DFT results

At the r²SCAN+rVV10 level, the antifluorite potassium hexachloropalladate(100) surface shows a γ$_{surf}$ of 0.31 J m⁻². At the r²SCAN+rVV10 level, trigonal Cl$_{12}$Pb$_{3}$Tl$_{2}$ (space group P$\bar{3}$) shows a mean atomic volume of 28.4 A^3/atom. At the r2SCAN level, the cubic Hf$_{2}$OsRe(311) surface (space group Fm$\bar{3}$m) shows a γ$_{surf}$ of 2.76 J m⁻². At the PBE level, a contact with 3 atomic layers of MgS sandwiched between Ag and GaAs(110) shows an n-type SBH of 1.41 eV, a base-10 logarithm of the density of mid-gap states of 12.49 per eV and cm² and an ideal work of separation of 0.880 J m⁻². According to r²SCAN+rVV10, cubic AlAu$_{2}$Hf (space group Fm$\bar{3}$m) has a net magnetic moment μ of 0.00 Bohr magnetons per atom. At the BEEF-vdW level, tetragonal BiClGd$_{2}$O$_{4}$ (space group P4mm) shows a calculated lowest direct bandgap of 2.00 eV. According to r2SCAN, the trigonal AuBa$_{4}$Pt$_{3}$(0001) surface (space group P$\bar{3}$m1) has a WF of 2.95 eV. At the HSE06, with the vacuum from r²SCAN+rVV10 level, the monoclinic GeS$_{2}$Sn(100) surface (space group P2$_{1}$/m) shows an E$_{vac}$ − E$_{VBM}$ (HSE06) of 4.41 eV and a HSE06 electron affinity of 3.31 eV. According to r²SCAN+rVV10, BiRhF8 (space group P-1) has a calculated VBM–CBM gap of 0.74 eV. According to r2SCAN, ReAlSi (space group I4mm) has a mean atomic volume of 13.4 A^3/atom. According to HSE06, ZrO(TeO3) (space group P21/c) has a calculated VBM–CBM gap of 4.83 eV. At the r²SCAN, with faces that a learned potential relaxed and DFT didn't level, trigonal Be$_{2}$CaP$_{2}$ (space group P$\bar{3}$m1) shows a formation energy of a 5 nm nanoparticle from MLIP-relaxed slabs (no DFT relaxation) of -0.763 eV/atom. According to r²SCAN+rVV10, rhombohedral Ba$_{2}$IP (space group R$\bar{3}$m) has a net magnetic moment μ of 0.00 Bohr magnetons per atom. At the r2SCAN level, monoclinic MgMoO$_{4}$·H$_{2}$O (space group C2/c) shows a mean atomic volume of 11.9 A^3/atom. In the lab, MgMoH2O5 (P-1) shows a volume of 11.79 Å³/atom (diffraction). At the HSE06 level, tetragonal As$_{2}$Ba$_{2}$Cd (space group I4/mmm) shows a calculated VBM–CBM gap of 0.83 eV. According to r2SCAN, NbVF6 (space group P-1) has a mass density of 3.70 g/cm3, an energy above the lowest-energy combination of other phases of 4 meV atom⁻¹ and a cohesive energy E$_{c}$ of 5.24 eV/atom.